{"compound": "KLuSn2O6", "space_group": "P4/mmm", "method": "PBE+D3(BJ)", "E_form [eV/atom]": -1.90}
{"compound": "Ni2TlS2", "space_group": "I4/mmm", "method": "rev-vdW-DF2", "E_form [eV/atom]": -0.42}
{"compound": "SnZnO2", "space_group": "P4mm", "method": "optB88-vdW", "remark": "doubtful: the cell is unstable against strain in DFT", "elastic constant C44 [GPa]": 5.88, "ν_VRH": 0.331}
{"compound": "Sr2H2ClBr", "space_group": "P4mm", "system": "+6.75% shear strain between [110] and [001]", "method": "HSE06", "calculated min. direct gap [eV]": 4.948}
{"compound": "ordered In0.75Ga0.25P", "space_group": "Cm", "method": "HSE06@PBE", "calculated min. direct gap [eV]": 1.148, "measured": "In0.75Ga0.25P (P63mc): band gap 1.6 eV (nanostructure, 10 K, photoluminescence assigned to band-to-band emission)"}
{"compound": "Sc4InN5", "space_group": "I4/m", "system": "-1% biaxial strain in the (001) plane", "method": "r²SCAN", "strain energy per atom [meV per atom]": 3.382, "half-trace of the in-plane stress tensor (compression negative) [GPa]": -4.408}
{"compound": "Pb2ZrTiO6", "space_group": "Pmm2", "method": "rVV10+U", "Debye temperature from elastic constants [K]": 290.1}
{"compound": "AlB3N2Sb2", "space_group": "Cm", "method": "r²SCAN", "E_form [eV/atom]": 0.13}
{"compound": "Ga3Al3N4As2", "space_group": "Cm", "method": "GGA-PBE", "E_form [eV/atom]": -0.44}
{"compound": "InSc2BN4", "space_group": "P3m1", "method": "PET-OMat-S (machine-learned potential)", "remark": "without LO-TO splitting", "highest optical phonon frequency at Γ [cm-1]": 1196}
{"compound": "CrZrCN", "space_group": "R3m", "system": "-1.5% biaxial strain in the (0001) plane", "method": "r2SCAN+rVV10", "remark": "not the ground state; doubtful", "volume [Å3/atom]": 10.6}
{"compound": "Ga4PBi2Sb", "space_group": "I-42m", "method": "PET-OMAD-S (machine-learned potential)", "remark": "without LO-TO splitting", "highest optical phonon frequency at Γ [cm-1]": 314}